First-principles data

ordered Cd₀.₅Zn₀.₅S (F4̄3m) by HSE06@PBE => calculated band gap 2.3 eV
platinum disulfide (P6₃mc) by DFT-PBE => calculated band gap 0.6 eV [experiment: PtS2 (P-3m1): band gap 0.95 eV (layer-type structure)]
MoAsI (Pnma), pressure: 4 GPa by DFT (LDA) => calculated band gap 0.0 eV
CuH (P63mc), -2% biaxial strain in the (10-10) plane by GW (G0W0 from PBEsol) => calculated band gap 0.8 eV
NaTa₃O₈ (Pmmn), uniaxial [010] strain of +1.2% by HSE06@PBE => calculated band gap 5.1 eV
AgScV₂O₆ (P4/mmm) by DFT-PBEsol => calculated band gap 0.0 eV
Ta₅N₆ (P6₃/mcm), +1.5% (101̄0) biaxial strain by DFT-PBEsol => calculated band gap 0.0 eV
Cs2LiLuCl6 (R-3m), +1.2% uniaxial strain along [11-20] by HSE06@PBE => calculated band gap 6.8 eV
SrAl₂HfO₆ (P4/mmm), pressure: 6 GPa by GW (G0W0 from PBEsol) => calculated band gap 3.8 eV
Ga₂AlP₂Sb (I4̄m2) by GW (G0W0 from PBE) => calculated band gap 1.1 eV
SrPbTi₂O₆ (P4/mmm) by DFT-HSE06 => calculated band gap 3.2 eV [experiment: Pb0.5Sr0.5TiO3 (alloy): optical gap 3.55 eV (film)]
Mg6CuSn (Amm2) by DFT-PBE => calculated band gap 0.0 eV
WSiO₄ (I4̄m2) by DFT-PBE => calculated band gap 0.0 eV
ordered MgI₀.₂₅Br₁.₇₅ (Cm) by PBE0 => calculated band gap 4.7 eV
ordered Ge₀.₆₂₅Si₀.₃₇₅ (P3m1), under uniaxial strain of -2.4% in the [112̄0] direction, other dimensions fixed by AM05 => calculated band gap 0.0 eV
WS2, sheet by DFT-HSE06 => calculated band gap 2.3 eV
BiSc₃Se₂Te₄, two-dimensional structure by DFT-HSE06 => calculated band gap 1.4 eV
h-boron nitride (P6₃/mmc), uniaxial [11̄00] strain of +0.5% by GW (G0W0 from LDA) => calculated band gap 4.9 eV [experiment: unstrained BN (hexagonal, P63/mmc): band gap 5.97 eV (bulk)]
Sn2GeSi7 (Cm), -1% biaxial strain in the (010) plane by HSE06@PBE => calculated band gap 0.9 eV
aluminum nitride (F4̄3m) by WC => calculated band gap 3.2 eV [experiment: band gap 5.34 eV (zincblende)]
BeAl₂S₄, two-dimensional structure by DFT-PBEsol => calculated band gap 1.7 eV
ordered Ge₀.₅Si₂.₅N₄ (Pm), +1.5% (001) biaxial strain by GFN1-xTB (tight binding) => calculated band gap 3.8 eV
PbHfO2S (P4/mmm), at 12 GPa by DFT (LDA) => calculated band gap 1.2 eV
1T-tin disulfide, shear strain of +3% between the [112̄0] and [11̄00] directions by GW (G0W0 from PBE) => calculated band gap 1.9 eV [experiment: unstrained SnS2 (P-3m1): band gap 2.28 eV (single crystal, XPS and inverse photoemission)]